DFT results

compound & space group & case & experimental value & method & remark & result \\
\hline
CrB₄ & Immm, No. 71 & -1.6% biaxial strain in the (001) plane & unstrained CrB4 (Immm): volume 7.48 Å³/atom (293 K, diffraction) & DFT-PBEsol & - & volume 7.1 Å³ per atom \\
rock-salt GaN & Fm-3m & -1% biaxial strain in the (111) plane & unstrained GaN (hexagonal, P63mc): band gap 3.36 eV (300 K) & DSH & - & calculated smallest direct gap 4.501 eV \\
Ba₂SrBr₆ & P6̄2m, No. 189 & - & - & DFT-PBEsol & - & formation energy -2.37 eV per atom \\
CaAg₂ & Imma, No. 74 & - & - & DFT (LDA) & - & density of states within about 0.2 eV of the Fermi level 0.363 states/eV per atom \\
BaIn2O4 & Fd-3m & - & - & DFT-r2SCAN & - & static dielectric constant 10.7 \\
Pb₃HgSeTe₃ & Amm2, No. 38 & - & - & HLE16 & doubtful & mean electron effective mass 0.33 electron masses \\
Na₄Zr₂Se₃S₃ & Cm, No. 8 & - & - & vdW-DF-cx & - & calculated band gap 0.95 eV \\
Hf₂NiGa₃ & R3̄m, No. 166 & - & - & LDA (VWN) & - & calculated band gap 0.00 eV \\
ZrTiNSe & P6̄m2, No. 187 & - & - & DFT-PBEsol & - & volume 14.1 Å³ per atom \\
WRu₂Cu & Pmmm, No. 47 & - & - & SOGGA11 & - & density of states within about 0.2 eV of the Fermi level 0.589 states/eV per atom; mean Fermi velocity 3.452 10⁵ m/s; Drude plasma energy (mean over directions) 4.085 eV; resistivity times mean free path, ρλ (mean over directions) 13.66 10⁻¹⁶ Ω m² \\
AgCu2PS4 & Pmn21 & +2.4% uniaxial strain along [010] & - & DFT-PBEsol & - & calculated band gap 1.08 eV \\
D03-ordered Fe₃Al & - & +2% biaxial strain in the (001) plane & unstrained Fe3Al (Fm-3m): saturation moment per atom 1.3 μB & DFT-HSE06 & - & net magnetic moment 2.03 μB per atom \\
BN & P6̄m2, No. 187 & at 4.5 GPa & BN (cubic (zincblende), F-43m) at ambient pressure: refractive index 2.117 (at 589 nm, 300 K); BN (hBN, P63/mmc) at ambient pressure: exciton binding energy 149 meV (single crystal, optical absorption and cathodoluminescence) & HSE06+BSE & - & binding energy of the lowest direct exciton 0.465 eV; refractive index at 589 nm with excitons 2.238 \\
AgAlTe2 & I-42d & - & band gap 2.2 eV (chalcopyrite) & DFT-HSE06 & - & calculated smallest direct gap 2.087 eV \\
Ag2ZnSnS4 & I-42m & - & - & r2SCAN+D3(BJ)+SOC & - & formation energy -0.52 eV per atom \\
rhombohedral BiFeO3 & R3c & -3% biaxial strain in the (0001) plane, other dimensions held & unstrained BiFeO3 (R3c): ordered moment 3.8 μB (for Fe, approximate) & DFT-HSE06 & - & calculated smallest direct gap 3.627 eV; largest spin moment on one atom 4.036 μB; energy relative to the unstrained cell 25.81 meV/atom; mean in-plane stress, positive in tension -11.91 GPa \\